DFT results

| Compound | Symmetry | Functional | Remark | E<sub>form</sub> [eV per atom] | lab value |
|---|---|---|---|---|---|
| ReSeTe | Pm | r2SCAN+D3(BJ) | - | -0.1 | - |
| LaY<sub>2</sub>F<sub>3</sub>At<sub>6</sub> | Cm | rVV10 | - | -2.4 | - |
| In<sub>2</sub>BP<sub>3</sub> | Imm2 | MACE-MPA-0+D3(BJ) (machine-learned potential) | - | 0.0 | - |
| YLuZnIn | I4/mmm | r2SCAN meta-GGA | - | -0.5 | - |
| Ge<sub>2</sub>Sn<sub>7</sub>C | R3m | r2SCAN meta-GGA | - | 0.4 | - |
| LaFCl<sub>2</sub> | P6<sub>3</sub>/mmc | PBEsol+D3 | - | -3.1 | - |
| Ba<sub>2</sub>SrTeO<sub>6</sub> | R-3 | r2SCAN meta-GGA | doubtful: it includes the strain energy of another functional's geometry | -2.6 | - |
| Zn5STe4 | I-4 | HSE06 hybrid DFT | - | -0.7 | - |
| Cs<sub>2</sub>AuBi | Cmcm | DFT-LDA | - | -0.5 | - |
| Ca4RuN4 | P-1 | r2SCAN meta-GGA | - | -0.8 | - |
| CaCoPH | R-3m | DFT (PBEsol) | - | -0.7 | - |
| AgAlSeTe | Cc | r2SCAN meta-GGA | - | -0.6 | - |
| SrThCl<sub>6</sub> | R-3 | SevenNet-0 (machine-learned potential) | doubtful: it relaxed to a cell whose proportions differ from the given one's by over 8% | -2.4 | - |
| WAlB<sub>4</sub> | P6/mmm | DFT (PBEsol) | - | -0.1 | - |
| lautite (CuAsS) | - | HSE06 hybrid DFT | doubtful: it includes the strain energy of another functional's geometry | -0.2 | formation enthalpy = -64.3 kJ/mol (at 298 K, by electromotive force measurements) |
| Hf6C | P-31m | DFT-LDA | doubtful: it includes the strain energy of another functional's geometry | -0.2 | - |
| K<sub>2</sub>YTlI<sub>6</sub> | R3 | r2SCAN meta-GGA | - | -1.6 | - |
| ordered In<sub>0.6</sub>Al<sub>0.4</sub>As | I-4m2 | DFT (PBEsol) | - | -0.3 | - |
| Rh2CuAl | P4/mmm | HSE06 hybrid DFT | - | -0.7 | - |
| ordered Cd<sub>0.25</sub>Hg<sub>0.75</sub>S<sub>0.25</sub>Te<sub>0.75</sub> | Amm2 | r2SCAN meta-GGA | - | -0.3 | - |
| YIn3Sc4Te4 | I4mm | PET-OMAD-S (machine-learned potential) | - | -0.5 | - |
| KCoSe2 | R3m | DFT-LDA | doubtful: it includes the strain energy of another functional's geometry | -0.6 | - |
| ZrRuAl<sub>2</sub> | F-43m | r2SCAN meta-GGA | - | -0.6 | - |
| PbSi8C | R3m | HSE06 hybrid DFT | - | 0.4 | - |
| ordered GaAs<sub>0.5</sub>Sb<sub>0.5</sub> | I-42d | r2SCAN meta-GGA | - | -0.3 | - |
| TaSi | Pnma | rev-vdW-DF2 | doubtful: it includes the strain energy of another functional's geometry | -0.3 | - |
| ordered SnS<sub>0.5</sub>SeTe<sub>0.5</sub> | P3m1 | SCAN+rVV10 | - | -0.3 | - |
| MgZrAuAg | F-43m | DFT (PBEsol) | - | -0.4 | - |
| Bi<sub>2</sub>ZrO<sub>5</sub> | Cmc2<sub>1</sub> | r2SCAN meta-GGA | - | -2.1 | - |
| Nb<sub>6</sub>NiGa | Pm-3 | r2SCAN meta-GGA | - | -0.1 | - |
| Mn<sub>8</sub>B<sub>3</sub>C | P422 | OFR2 | - | -0.3 | - |
| Co<sub>4</sub>Ti<sub>3</sub>Fe | Im-3m | DFT-LDA | doubtful | -0.3 | - |